Simulation summary

BaS2 in C2/c by rev-vdW-DF2 (remark: doubtful: it includes the strain energy of another functional's geometry) → energy of formation -1.62 eV per atom
VPd₅Au₂ in I4/mmm, No. 139 by PBEsol (remark: doubtful: it relaxed to a cell whose proportions differ from the given one's by over 8%) → density of states within about 0.4 eV of the Fermi level 0.894 states/eV per atom
Ba3Ca3As2P4 in P-62m by HSE06 → computed widest gap near the Fermi level 0.870 eV, computed gap between filled and empty levels 0.870 eV
Mn2Rh3Ge in Cmmm by PET-OMat-S (machine-learned potential) → volume 14.2 Å³ per atom
HgTe in Cm, No. 8 by PET-OMat-S+D3(BJ) (machine-learned potential) → volume 35.2 Å³ per atom [lab value: HgTe (F-43m): volume = 34.01 Å³/atom (diffraction)]
hexagonal Ga₂S₃ in P6₁, No. 169, Sb-on-S substitution (site 1 of 3), 1 in every 18 substituted by r2SCAN+D4 (remark: doubtful: the moment doesn't fit the electron count, so bands are partly filled on this k-mesh) → net spin moment of the cell 0.875 μB, largest spin moment on one atom 0.241 μB
La₂RhAu₃Zn₄ in P4̄m2, No. 115, neutral Rh antisite on the Au site (5-fold site), 30-atom cell, μ_i = μ_i(pure element) by HSE06 (remark: doubtful: it includes the strain energy of another functional's geometry) → defect formation energy -0.23 eV
Fe₃Ni₈ (001) surface in C2/m, No. 12, thickness t = 8.6 Å by HSE12s (remark: doubtful: the run may have ended in a false, metastable or unconverged electronic or spin state) → spin polarisation near the Fermi level 41.85 %, largest spin moment on one atom 3.412 μB
CuSiO₃ in Pmma, No. 51, P-on-Si substitution, doped with 25% phosphorus by r2SCAN+D3(BJ) (remark: not the ground state) → lattice constant a 8.855 Å, lattice constant b 2.827 Å, lattice constant c 4.540 Å, mean distance from the doped site to its 4 nearest neighbours 1.553 Å, change in volume per atom 1.389 %
SiGeO4 in Cmmm, V substituting for Si, 1 in 4 by PBEsol → computed widest gap near the Fermi level 0.687 eV, computed gap between filled and empty levels 0.549 eV
CuHg₂InSe₄ in Cm, No. 8, neutral Cu vacancy defect, 32-atom cell, μ_i = μ_i(pure element) by r2SCAN → defect formation energy 0.67 eV
Pb₆Sn₆S₈Te₃Se in Cm, No. 8 by r2SCAN (remark: doubtful: it includes the strain energy of another functional's geometry) → energy of formation -0.48 eV per atom
YbNi₄Cd in F4̄3m, No. 216, Fe-on-Ni substitution, 1 in every 16 substituted by r2SCAN (remark: 4f moments left out) → spin polarisation near the Fermi level -42.63 %, largest spin moment on one atom 3.002 μB
HfTiRu6C in F-43m by MACE-MPA-0 (machine-learned potential) → shear modulus (Hill average) 83.22 GPa, Young's modulus (Hill average) 224.6 GPa, highest zone-centre vibration of the computed cell 564.5 cm⁻¹, energy of mixing from Hf2Ru6C and Ti2Ru6C in the Fm-3m structure 11.63 meV/atom, Poisson's ratio (Hill average) 0.349, longitudinal speed of sound in a polycrystal 5.675 km/s
LaPdMnGe₂ (100) surface in I4̄m2, No. 119, thickness t = 6.4 Å by HISS → net moment 0.86 μB per atom
ZrS, slab cut parallel to the (100) plane, approximately 9 Å thick by HSE06 → work function 3.14 eV
ZrS₃ in P2₁/m, No. 11, Ga-on-Zr substitution, 1 in every 8 substituted by r2SCAN → net spin moment of the cell 1 μB, largest spin moment on one atom 0.141 μB
ScV₂B₆ in P6/mmm, No. 191, Zr-on-vanadium substitution, 1 in every 12 substituted by HSE06 → density of states within about 0.4 eV of the Fermi level 0.230 states/eV per atom
HfTiMoSi₆ in P2, No. 3, Ta-on-Ti substitution, 1 in every 4 substituted by HSE06 → substitution energy 0.13 eV
Pd₂In₃ in P3̄m1, No. 164, Ni-on-In substitution (6-fold site), 1 in every 18 substituted by BEEF-vdW (remark: doubtful: it includes the strain energy of another functional's geometry) → substitution energy 1.28 eV
rutile TiO₂ in P4₂/mnm, No. 136 by TASK → computed band gap 2.57 eV [lab value: band gap = 3.0 eV (rutile, bulk)]
CaO₃, slab cut parallel to the (010) plane, approximately 9 Å thick by r2SCAN → ionization potential 5.32 eV
Pd₄AuZn₅ (110) surface in P4/mmm, No. 123, thickness t = 6.1 Å by optB88-vdW → work function 4.82 eV
Sr4ZnIn3 in P4/mmm by PBEsol → bulk modulus 30 GPa